Computed values

Compound; Symmetry; System; Functional; Remark; Result; experiment
indium aluminum sulfide In3AlS6; I41/amd; -; r²SCAN+rVV10; -; atomic volume 22.5 Å³ per atom; -
Mg2CdZn2S5; Pmm2; -; DFT (r2SCAN); -; "shear modulus 25 GPa; E 66 GPa"; -
triclinic FeVO4; P-1; -; r²SCAN+U+rVV10; -; "mass density 3.68 g/cc; energy relative to the most stable decomposition products 6 meV atom⁻¹"; density = 3650 kg/m³
scandium orthoaluminate; R-3; -; DFT (r2SCAN); -; "shear modulus 106 GPa; E 274 GPa"; ScAlO3 (perovskite, Pnma): shear modulus = 140 GPa (isotropic aggregate value)
H1 Li17 N6 (21-30); P31m; -; DFT (r2SCAN); may be polar; specific surface energy 0.78 J m-2; -
Pt5Cu intermetallic; I4/mmm; (118) slab; DFT (PBEsol); -; specific surface energy 1.96 J m-2; -
Ag1 Cs2 Sb1 Te4; Fddd; -; DFT (r2SCAN); -; atomic volume 42.3 Å³ per atom; -
Hf1 K2 S3 Se1 Zn1; Cm; -; DFT (r2SCAN); -; atomic volume 24.0 Å³ per atom; -
CoNiSn3 intermetallic; P-3m1; (0001) slab; RPBE; -; adsorption energy of atomic hydrogen at the GGA-RPBE level 0.14 eV; -
Ca2HfSiO6; P21/c; (111) surface; DFT (r2SCAN); -; specific surface energy 1.48 J m-2; -
AcAl3 intermetallic; P63/mmc; (0001) slab; DFT (r2SCAN); -; work function Φ 3.22 eV; -
LiGeB6; Cmce; (010) surface; DFT (PBEsol); -; work function Φ 4.61 eV; -
palladium tin phosphide Pd5SnP; P4/mmm; -; DFT (r2SCAN); -; bulk modulus K 171 GPa; -
Cs2In2As; I4/mmm; -; r²SCAN+rVV10; -; atomic volume 38.5 Å³ per atom; -
GdCu18In9Ga8O36; P-3m1; -; DFT (r2SCAN); -; "lightest principal electron mass 0.50 mₑ; maximum directional electron effective mass 0.53 mₑ; energy of the next band above the CBM at the same k-point, relative to the CBM 1.15 eV; smallest splitting between the lowest and next conduction bands near the conduction band minimum 0.91 eV; abs(E_c↑ − E_c↓) 0.00 eV; hole effective mass in the lightest direction 3.87 mₑ"; -
MnFeCo2 intermetallic; Fm-3m; (331) slab; DFT (r2SCAN); -; work function Φ 4.32 eV; -
lead bismuth telluride PbBiTe3; R3m; -; r²SCAN+rVV10; -; atomic volume 34.0 Å³ per atom; -
scandium aluminum telluride ScAl3Te6; P-31c; -; r²SCAN+rVV10; -; ΔH_f -0.73 eV/atom; -
Zn47Cr15Zr2N64; Cm; -; DFT (r2SCAN); -; magnetization M 0.00 μB per atom; -
Cu2SiSe3; Cmc21; -; DFT (r2SCAN); -; calculated VBM–CBM gap 0.91 eV; -
(NH4)2Cd(NH3)2(C2O4)Cl2; P2/c; -; r²SCAN+rVV10; -; "shear modulus 11 GPa; E 30 GPa"; -
disodium molybdate; Fd-3m; -; hybrid DFT (HSE06); -; ΔH_f -2.07 eV/atom; formation enthalpy = -1468 kJ/mol (298.15 K, solution calorimetry)
As1 B2 P1; I-42d; -; the study of doping limits (r²SCAN+rVV10, against HSE06's band edges); -; "n-type pinning energy below the CBM -0.31 eV; p-type pinning energy relative to the VBM -0.95 eV"; -
Ga1 In1 Li2 Se6 Si2 Te2; P1; -; r²SCAN+rVV10; -; "shear modulus 14 GPa; E 35 GPa"; -
Ge3 Mn1 Mo1 Nb1 Zr3; Immm; -; DFT (r2SCAN); -; atomic volume 17.9 Å³ per atom; -
Cd9 Se2 Te7; Cmc21; -; hybrid DFT (HSE06); -; calculated VBM–CBM gap 1.52 eV; -
magnesium vanadium technetium oxide Mg6V11TcO36; Cm; -; DFT (r2SCAN); -; "mass density 3.79 g/cc; energy relative to the most stable decomposition products 32 meV atom⁻¹; cohesive energy per atom 5.74 eV/atom"; -
SrZnO2; P-4m2; -; DFT (r2SCAN); -; calculated VBM–CBM gap 0.30 eV; SrZnO2 (Pnma): band gap = 3.95 eV (nanostructure, optical absorption edge)
calcium iridate; Pbam; -; DFT (r2SCAN); -; ΔH_f -1.79 eV/atom; -
lithium aluminum antimonide Li3AlSb2; Cmce; -; hybrid DFT (HSE06); -; calculated VBM–CBM gap 1.36 eV; -
Co3Ni2Pt intermetallic; C2/m; -; DFT (r2SCAN); -; "cohesive energy per atom 4.92 eV/atom; total density of states (TDOS) at E_F 0.659 per eV per atom"; -
Y3Bi5O12; I213; -; r²SCAN+U; -; ΔH_f -2.29 eV/atom; -